At the r2SCAN level, CuCr2Te4 [Fd-3m] (spins parallel) shows a density of electronic states g(E) within roughly 0.4 eV on either side of the Fermi level of 0.267 states/eV per atom, a spin polarisation of the electronic states near the Fermi level of 31.33 % and a highest spin magnetic moment among all atomic sites of 2.893 μ_B. As measured, CuCr2Te4 (spinel, Fd-3m) has an ordered moment of 3.1118 μB (for Cr, 4.2 K, B site).

According to LDA, SiH8 [I-4m2] (at 2 GPa) (remark: without LO-TO splitting) has a top zone-centre optical mode of 4049 1/cm.

At the PBEsol level, monoclinic Ba₂SrWO₆ [C2/m, No. 12] (biaxially strained by +0.75% in the (010) plane) shows a mean atomic volume of 15.8 Å3/atom.

According to MS-PBEl, orthorhombic NiCuAl₂ [Imm2, No. 44] has a mean atomic volume of 12.8 Å3/atom.

At the PBEsol level, tetragonal Fe₂IrCo₂NiGa₂ [P4̄m2, No. 115] (remark: without LO-TO splitting) shows a top zone-centre optical mode of 275 1/cm.

According to PBEsol, cubic RhCo₇ [Fm3̄m, No. 225] (remark: doubtful) has a density of electronic states g(E) within roughly 0.2 eV on either side of the Fermi level of 1.169 states/eV per atom.

According to r2SCAN, rhombohedral Bi has a mean atomic volume of 36.7 Å3/atom. In the lab, Bi (R-3m) shows a volume of 35.38 Å³/atom (diffraction).

According to r2SCAN, trigonal Hf₃TiC₂S₂ [P3̄m1, No. 164] (biaxially strained by +2.4% in the (0001) plane) (remark: doubtful: the average over energy may be far from the value at the Fermi level itself, and can even change the other way) has a density of electronic states g(E) within roughly 0.4 eV on either side of the Fermi level of 0.238 states/eV per atom.

At the PBEsol level, trigonal In₂AlN₂As [P3m1, No. 156] (lattice parameters set to In₂AlN₂P values) shows a calculated E_gap of 0.00 eV.

According to vdW-DF2, trigonal ZnBi₂ [P3̄m1, No. 164] has a mean atomic volume of 34.0 Å3/atom.

According to r2SCAN, orthorhombic TaPb₂ [Fddd, No. 70] has an E_form of 0.25 eV per atom.

According to GLLB-SC, NaNbO3 [P4mm] (+5.4% shear strain between [001] and [110]) (remark: doubtful) has a direction-averaged hole mass m_h (harmonic mean) of 1.673 m_0.

According to r2SCAN, cubic Cd₃PbTe₄ [Pm3̄m, No. 221] has a ν_H of 0.297, a longitudinal wave velocity of the polycrystalline aggregate of 3.317 km/s, a v_t (polycrystal) of 1.782 km/s and a Θ_D (elastic) of 191.1 K.

At the r2SCAN level, orthorhombic Hf₃CdC [Cmcm, No. 63] shows a mean atomic volume of 18.1 Å3/atom.

According to PBEsol, monoclinic BaSrAl₂F₁₀ [C2, No. 5] has a mean atomic volume of 15.5 Å3/atom.

At the SevenNet-l3i5 (machine-learned potential) level, trigonal MgLaNi₂P₂ [P3̄m1, No. 164] shows a Hill-averaged shear modulus G_H of 48.28 GPa, a Young's modulus (Voigt–Reuss–Hill average) of 128.8 GPa, a C11 of 218.3 GPa, a C12 of 101.2 GPa, a C13 of 98.87 GPa and a C33 of 148.2 GPa.